First-principles data

When delafossite AgInO2 (space group R-3m) is calculated with GGA-PBEsol, the computed band gap is 0.26 eV. In the lab, it shows a band gap of 2.05 eV (3-layer polytype, powder, diffuse reflectance).

When trigonal Al3 Ga5 S1 Se7 (space group P3m1, no. 156) ([11-20], [0001] shear strain component = +4.5%) is calculated with PBEsol+D3(BJ), the computed band gap is 0.83 eV.

When monoclinic H4 O2 S1 Se1 Si2 (space group Pc, no. 7) (at p = 1 GPa) is calculated with HSE06+D3, the computed band gap is 4.38 eV.

When tetragonal lead cadmium tin telluride (PbCdSn2Te4) (space group I4/mmm, no. 139) is calculated with HSE, the computed band gap is 0.00 eV.

When Ca3LaSe4 (space group Cmmm) (on the lattice of Sr3LaSe4) is calculated with HSE, the computed band gap is 0.00 eV.

We ran HSE on orthorhombic intermetallic Y2ScZn6Al6 (space group Fmmm, no. 69) ([001] axis strained uniaxially by -1.2%) and found that its computed band gap is 0.00 eV.

We ran GW (G₀W₀@PBE) on monoclinic Cd4 Ge1 O8 Si1 (space group P2/m, no. 10) ((010) biaxial strain, ε = +0.8%) and found that its computed band gap is 1.68 eV.

When rhombohedral Br6 Cd1 Si1 (space group R-3, no. 148) is calculated with DD-r²SCANH, the computed band gap is 2.68 eV.

We ran LDA on tetragonal CaNiN (calcium nickel nitride) (space group P4/mmm, no. 123) and found that its computed band gap is 0.00 eV.

We ran HSE06+D3(BJ) on monoclinic C6H14O5 (space group C2, no. 5) (at p = 1.5 GPa) and found that its computed band gap is 7.50 eV.

When CdBAsO5 (space group P3121) (on the lattice of CaBAsO5) is calculated with r²SCAN, the computed band gap is 1.95 eV.

We ran r²SCAN on Rb2K2Zn2SiGe (space group Cm) (Cm order with 50% unlike pairs) and found that its computed band gap is 0.61 eV.

When trigonal B1 In1 N2 (space group P3m1, no. 156) is calculated with evGW0@r²SCAN, the computed band gap is 1.87 eV.

We ran LAK on tetragonal intermetallic TaAl (space group P4/mmm, no. 123) (fixed TaRu cell) and found that its computed band gap is 0.00 eV. Experimentally, unstrained TaAl (phase not stated) has a band gap of 0 eV (metallic, no gap).

When rhombohedral yttrium titanium nitride (Y5Ti3N8) (space group R-3m, no. 166) is calculated with HSE03, the computed band gap is 0.00 eV.

We ran GGA-PBEsol on cubic rubidium potassium mercury antimonide (RbKHgSb) (space group F-43m, no. 216) and found that its computed band gap is 0.00 eV.

When AgCuIn2Se2Te2 (space group C2) is calculated with PBEsol+D3(BJ), the computed band gap is 0.00 eV.

When triclinic C8H8Fe2N8O4S2 (space group P-1, no. 2) is calculated with HSE06+D3(BJ) (remark: doubtful: a label or description may not fit the structure that was computed), the computed band gap is 2.68 eV.

We ran HSE on full-Heusler Co2FeAl ((110) biaxial strain, ε = +1.6%) and found that its computed band gap is 0.00 eV.

When pyrochlore Y2Mo2O7 is calculated with r²SCAN, the computed band gap is 0.00 eV.

We ran mBEEF on FeCoPt (space group P63/mmc) (at 6 GPa) and found that its computed band gap is 0.00 eV.

We ran r²SCAN on La2CuN3 (space group Immm) (+2.4% biaxial strain in the (100) plane) and found that its computed band gap is 0.00 eV.

We ran ωB97X on tetragonal Ag1 B2 Cu1 Se4 (space group I-4, no. 82) ((001) biaxial strain, ε = +0.5%) and found that its computed band gap is 7.01 eV.

When C2N2Se (space group Pbca) is calculated with HSE06+D3(BJ), the computed band gap is 4.65 eV.

We ran HSE on tetragonal Cd5 O1 Te4 (space group I-4m2, no. 119) ([001] axis strained uniaxially by -1.2%) and found that its computed band gap is 1.25 eV.

We ran LDA on AgCd2AlSe4 (space group Fmm2) and found that its computed band gap is 0.58 eV.

When monoclinic Mg1 O7 Si2 Ti1 (space group C2, no. 5) is calculated with mBJ, the computed band gap is 4.21 eV.

When WV4 (space group I4/m) (+2% biaxial strain in the (001) plane) is calculated with MVS, the computed band gap is 0.00 eV.

We ran HSE on hexagonal uranium(V,VI) oxide (starting from the Amm2 structure) (remark: doubtful) and found that its computed band gap is 0.00 eV. Experiment gives U3O8 (Amm2) a band gap of 1.89 eV (film, UV-vis spectroscopy).

When Cu2ZnSiS2Te2 (space group C2) is calculated with PBEsol+D3(BJ), the computed band gap is 0.89 eV.

When orthorhombic zirconium copper silver silicide (Zr2Cu3AgSi4) (space group C222, no. 21) is calculated with HSE, the computed band gap is 0.00 eV.

We ran MGGAC on cubic intermetallic LiZrRhSn (space group F-43m, no. 216) and found that its computed band gap is 1.48 eV.